{"compound": "Zr2HfSr3O9", "space_group": "P4/mmm, no. 123", "method": "mBJ", "remark": "doubtful", "hole effective mass (harmonic mean over directions) [mₑ]": 1.528}
{"compound": "TiCoO2Br2", "system": "2D sheet", "method": "DFT (PBEsol)", "highest spin moment of any atom [μB]": 2.333, "mean density of states in a window of roughly ±0.2 eV centred on EF [states/eV per atom]": 0.396, "spin polarisation near the Fermi level [%]": -80.52}
{"compound": "HfSnO4", "space_group": "Cmmm, no. 65", "method": "DFT-LDA", "remark": "without LO-TO splitting", "maximum zone-center phonon frequency (no LO-TO splitting) [1/cm]": 781}
{"compound": "LaBaAgTeO6", "space_group": "F-43m, no. 216", "method": "DFT (PBEsol)", "formation energy from the elements [eV atom⁻¹]": -1.90}
{"compound": "W3NbSe6Te2", "space_group": "Pm, no. 6", "method": "PBE+D3(BJ)", "formation energy from the elements [eV atom⁻¹]": -0.50}
{"compound": "Sc2InN3", "space_group": "P-3m1", "system": "+1% uniaxial strain along [0001]", "method": "r2SCAN meta-GGA", "V/N [Å³ per atom]": 11.9}
{"compound": "Ni", "method": "DFT (PBEsol)", "C12 [GPa]": 184.5, "C44 [GPa]": 151.0, "highest spin moment of any atom [μB]": 0.701, "direction-averaged ρλ [10⁻¹⁶ Ω m²]": 3.861, "Hill-averaged Poisson ratio": 0.294, "polycrystalline P-wave velocity [km s⁻¹]": 6.333, "measured": "C12 154.9 GPa (single crystal, 300 K), C44 118.5 GPa (298 K), ordered moment 0.6 μB (fcc, for Ni, 0 K, neutron diffraction), Poisson's ratio 0.312 (polycrystal, 293 K, soft), longitudinal speed of sound 5850 m/s, or 5.85 km/s; Ni (Fm-3m): product of resistivity and mean free path 18.3 10⁻¹⁶ Ω m² (film, 295 K, by Fuchs' model, Fuchs-Sondheimer fit of resistivity against thickness)"}
{"compound": "ordered Zr0.75Ti0.25PtSi", "space_group": "Pm, no. 6", "system": "+2% biaxial strain in the (001) plane, other dimensions held", "method": "r2SCAN meta-GGA", "nearest-neighbor distance averaged over all atoms [angstrom]": 2.572, "shortest bond length from Pt to its first coordination sphere [angstrom]": 2.442, "longest center-to-vertex distance in the Pt coordination polyhedron [angstrom]": 3.097}
{"compound": "Pt6Ge2Si", "space_group": "P-62m, no. 189", "system": "+2% uniaxial strain along [1-100]", "method": "DFT-LDA", "average transverse strain [%]": -0.865}
{"compound": "ordered Ge0.625Si0.375", "space_group": "P3m1, no. 156", "system": "-1% uniaxial strain along [11-20]", "method": "HSE06 hybrid DFT", "remark": "doubtful: the step to a band edge, which was taken from another method's bands, may not hold here", "calculated electronic band gap [eV]": 0.78}
{"compound": "ordered W0.5Mo0.5O3", "space_group": "Cmcm, no. 63", "system": "-4.5% biaxial strain in the (001) plane", "method": "DFT (PBEsol)", "remark": "doubtful", "shortest bond length from Mo to its first coordination sphere [angstrom]": 1.707}
{"compound": "GeSSe", "space_group": "P3m1", "system": "on the lattice of SnSSe", "method": "PBE+D3(BJ)", "C44 [GPa]": 8.32}
{"compound": "MoTiSe4", "space_group": "Pmma, no. 51", "system": "at 1 GPa", "method": "r2SCAN+rVV10", "mean density of states in a window of roughly ±0.4 eV centred on EF [states/eV per atom]": 0.522}
{"compound": "ordered InTe0.5Se0.25S0.25", "space_group": "Cm, no. 8", "method": "DFT (PBE)", "hole effective mass (harmonic mean over directions) [mₑ]": 0.311}
{"compound": "bct Sn", "space_group": "I4/mmm, no. 139", "system": "-3.6% uniaxial strain along [100]", "method": "r2SCAN meta-GGA", "mean density of states in a window of roughly ±0.2 eV centred on EF [states/eV per atom]": 0.521, "mean Fermi speed [10⁵ m/s]": 15.72, "uniaxial normal stress (compression negative) [GPa]": -1.144}
{"compound": "CaAgP", "space_group": "P-62m, no. 189", "method": "r2SCAN meta-GGA", "V/N [Å³ per atom]": 19.9, "measured": "volume 19.93 Å³/atom (diffraction)"}
{"compound": "ordered Si0.5Ge0.5", "space_group": "Pmma, no. 51", "method": "PET-OMat-S (machine-learned potential)", "polycrystalline shear modulus in the Voigt-Reuss-Hill approximation [GPa]": 52.19, "Young's modulus (Voigt–Reuss–Hill average) [GPa]": 126.2, "relative energy E_rel (reference: Cm structure) [meV atom⁻¹]": 1.06}
{"compound": "ordered Na0.5Li0.5BiO3", "space_group": "R3, no. 146", "method": "MACE-MPA-0 (machine-learned potential)", "bulk modulus B [GPa]": 45}
{"compound": "PbSi4C5", "space_group": "R3m, no. 160", "system": "-2.4% biaxial strain in the (0001) plane", "method": "DFT (PBE)", "remark": "doubtful: the gap is so narrow that the bands may be inverted", "average electron effective mass [mₑ]": 0.38}
{"compound": "Sc2O3", "space_group": "R-3, no. 148", "method": "r2SCAN meta-GGA", "remark": "doubtful: it includes the strain energy of another functional's geometry", "formation energy from the elements [eV atom⁻¹]": -3.79, "measured": "Sc2O3 (Ia-3): formation enthalpy -1908 kJ/mol (298 K, Kubaschewski thermochemical tables)"}
{"compound": "AsI3", "space_group": "R-3, no. 148", "system": "at 4 GPa", "method": "r2SCAN+D3(BJ)", "remark": "doubtful", "hole effective mass (harmonic mean over directions) [mₑ]": 0.629}
{"compound": "MnP-type RuAs", "system": "-2% uniaxial strain along [001]", "method": "DFT-LDA", "mean density of states in a window of roughly ±0.2 eV centred on EF [states/eV per atom]": 0.856}
{"compound": "Sn3CaBa2O9", "space_group": "P4/mmm, no. 123", "system": "on the lattice of Ba2CaTi3O9", "method": "DFT (PBE)", "hole effective mass (harmonic mean over directions) [mₑ]": 2.295}
{"compound": "Li5SbO5", "space_group": "C2/m, no. 12", "system": "+1.5% uniaxial strain along [001]", "method": "DFT (PBE)", "remark": "doubtful", "hole effective mass (harmonic mean over directions) [mₑ]": 2.748}
{"compound": "AlLa3", "space_group": "Pm-3m, no. 221", "system": "on the lattice of La3In", "method": "MACE-MPA-0 (machine-learned potential)", "bulk modulus B [GPa]": 31}
{"compound": "ordered NiGe0.25Si0.75", "space_group": "Pm, no. 6", "system": "+2% biaxial strain in the (001) plane", "method": "GFN1-xTB (tight binding)", "remark": "doubtful: it relaxed to a cell whose proportions differ from the given one's by over 8%", "V/N [Å³ per atom]": 14.0}
{"compound": "PtPd2Fe", "space_group": "Fmmm, no. 69", "system": "no spin", "method": "DFT (PBE)", "unit-cell parameter a [angstrom]": 5.482, "b-axis length [angstrom]": 7.476, "lattice parameter c [angstrom]": 11.07, "mass density [g cm⁻³]": 13.58, "nearest-neighbor distance averaged over all atoms [angstrom]": 2.655}
{"compound": "WAu4O4", "space_group": "I4/mmm, no. 139", "method": "DFT-LDA", "formation energy from the elements [eV atom⁻¹]": -0.55}
{"compound": "Ga3P2N", "space_group": "Cmc21, no. 36", "system": "+1.6% uniaxial strain along [001]", "method": "DFT (PBEsol)", "unit-cell parameter a [angstrom]": 10.83, "b-axis length [angstrom]": 6.217, "lattice parameter c [angstrom]": 6.000, "mass density [g cm⁻³]": 4.687, "nearest-neighbor distance averaged over all atoms [angstrom]": 2.100, "shortest bond length from Ga to its first coordination sphere [angstrom]": 1.969}
{"compound": "rutile-type TaO2", "method": "PET-OMat-S (machine-learned potential)", "V/N [Å³ per atom]": 12.0, "measured": "TaO2 (I41/a): volume 11.31 Å³/atom (diffraction)"}
{"compound": "Pd2CoSi6", "space_group": "I4/mmm, no. 139", "method": "DFT (PBE)", "mass density [g cm⁻³]": 5.415, "nearest-neighbor distance averaged over all atoms [angstrom]": 2.414, "unit-cell parameter a [angstrom]": 3.828, "lattice parameter c [angstrom]": 18.43, "mean distance between the palladium site and the 8 closest atoms [angstrom]": 2.521}
{"compound": "Cd2SeS", "space_group": "P-4m2", "system": "+1.5% biaxial strain in the (001) plane, other dimensions held", "method": "DFT (PBE)", "nearest-neighbor distance averaged over all atoms [angstrom]": 2.626, "shortest bond length from Se to its first coordination sphere [angstrom]": 2.687, "longest center-to-vertex distance in the Se coordination polyhedron [angstrom]": 2.687}